First-principles data

Zn4Te3S (space group P-43m) | r2SCAN, of the electrons alone, at long wavelengths | optical refractive index 2.704 | optical birefringence 0.000
RbO4 (space group I422) | r²SCAN | mean atomic volume 21.3 Å3/atom
Ba₂ScRuO₆ (space group Fm3̄m) | r²SCAN | mean atomic volume 13.5 Å3/atom
scheelite-type LuVO₄ | r2SCAN+U | calculated bandgap 2.99 eV [lab value: LuVO4 (I41/amd): band gap 3.79 eV (normal-incidence reflectance maximum)]
Cs₃Co₂O₅ (space group Cm) | r2SCAN+U | ΔEf -1.36 eV atom⁻¹
NaSr₂NI₂ (space group P3̄m1) | r²SCAN | mean atomic volume 28.6 Å3/atom
NiTiS3 (space group R-3) | r²SCAN | mass density 3.87 g/cm³ | energy of cohesion 4.67 eV atom⁻¹
Na₂In₃ (space group P4/m) | r²SCAN | mean atomic volume 25.7 Å3/atom
Cu(IO₃)₂ (space group P2₁/m) | r2SCAN+rVV10 | mass density 5.43 g/cm³ | energy relative to the most stable decomposition products -56 meV/atom | energy of cohesion 3.14 eV atom⁻¹ [lab value: Cu(IO3)2 (monoclinic): density 5.241 g/cm³ (288 K)]
ZrTc₂ (space group Fd3̄m) | r²SCAN | mass density 9.35 g/cm³ | energy of cohesion 6.40 eV atom⁻¹ | D(EF) 1.18 per eV per atom
PdPtAg₂Cd₄ (space group P4/mmm) | r2SCAN+rVV10 | mass density 11.49 g/cm³ | energy of cohesion 3.04 eV atom⁻¹ | D(EF) 0.307 per eV per atom
Mg3WN4 (space group Fmm2) | HSE06 | ΔEf -0.76 eV atom⁻¹
Lu₃Ru₉Si₂B₄ (space group P6/mmm) | r²SCAN | mean atomic volume 13.8 Å3/atom
NiPdTe (space group P4/nmm) | r2SCAN+rVV10 | mean atomic volume 16.6 Å3/atom
Cs₂La₃YCl₁₄ (space group P2₁/m) | HSE06 | calculated direct band gap 5.77 eV
Nb₂WB₆ (space group P6/mmm) | r²SCAN | ΔEf -0.53 eV atom⁻¹
AuI₂Br (space group P1̄) | r2SCAN+D4 | magnetic moment per atom 0.00 μB/atom
SrBe₂CrN₄ (space group P31c) | r²SCAN | mass density 3.69 g/cm³ | energy relative to the most stable decomposition products 77 meV/atom | energy of cohesion 4.96 eV atom⁻¹
CrRu (space group Pm3̄m) | r²SCAN | magnetic moment per atom 0.00 μB/atom
ScBeSiH (space group P3m1) | r2SCAN+rVV10 | ΔEf -0.55 eV atom⁻¹
Ti₂Fe₂H (space group Pmma) | r²SCAN | mean atomic volume 11.3 Å3/atom
Lu₂MnSe₄ spinel | r2SCAN+rVV10 | maximum on-site magnetic moment 4.33 Bohr magnetons | saturation magnetisation μ_0M_s 0.00 T | energy advantage of parallel spin alignment over the best alternative arrangement -6 meV per magnetic atom
Li₂MgSiSe₄ (space group I4̄2m) | r2SCAN+rVV10 | mass density 3.44 g/cm³ | energy of cohesion 3.70 eV atom⁻¹
TaVP (space group Pnma) | r²SCAN | bulk modulus K 241 GPa
CaVO3 (space group C2/c) | r2SCAN+U | ΔEf -2.93 eV atom⁻¹
AcB₆ (space group Pm3̄m) | r²SCAN | ΔEf -0.61 eV atom⁻¹
Rh₄SnAs₃ (space group Imm2) | r²SCAN | mass density 9.52 g/cm³ | energy relative to the most stable decomposition products 49 meV/atom | energy of cohesion 4.72 eV atom⁻¹ | D(EF) 0.36 per eV per atom
Ba2NdFeO5 (space group P21/c) | r2SCAN+U (remark: the crystal is unstable) | O₂ release energy 6.44 eV per molecule
Cr(BF4)F (space group C2) | r2SCAN+U | ΔEf -2.92 eV atom⁻¹
BaSrBiSbO₆ (space group F4̄3m) | HSE06 | calculated direct band gap 4.08 eV
ThIr2B3 (space group P6/mmm) | r²SCAN | ΔEf 0.01 eV atom⁻¹
MgAl₃SiN₅ (space group P1) | HSE06 | calculated bandgap 5.62 eV